Calculated properties

When silver gallium selenide (P-4m2, No. 115) (+2.4% axial strain in the [110] direction) is calculated with r²SCAN (remark: without LO-TO splitting), the maximum zone-center phonon frequency (no LO-TO splitting) is 264 cm-1. As measured, unstrained AgGaSe2 (I-42d) has a highest zone-centre phonon of 254.8 cm⁻¹ (Raman scattering). When Na4Ta3NbO12 (Im-3m) is calculated with HSE06, the computed smallest valence-to-conduction band gap at the same k-point is 3.529 eV. When BaV2PdO8 (P-3, No. 147) ((11-20) in-plane biaxial strain of +2%, no out-of-plane cell relaxation) is calculated with r²SCAN, the ΔE vs. the undeformed cell is 3.827 meV/atom and the avg. in-plane stress (+ = tension) is 2.079 GPa. We ran GGA-PBEsol on K2Na2MgZn3P4 (Fmm2, No. 42) (+1% axial strain in the [100] direction) and found that its average volume per atom is 21.2 Å³ per atom.